Benchmark for C10H8Cl2Cu2N2 (P-1)

Volume. Experiment gives 11.92 Å³/atom (293 K, diffraction). Calculations give 11.28 Å³/atom with HSE06+D3(BJ), 11.32 Å³/atom with rVV10, 11.08 Å³/atom with r²SCAN+rVV10 and 11.13 Å³/atom with r²SCAN+D3(BJ).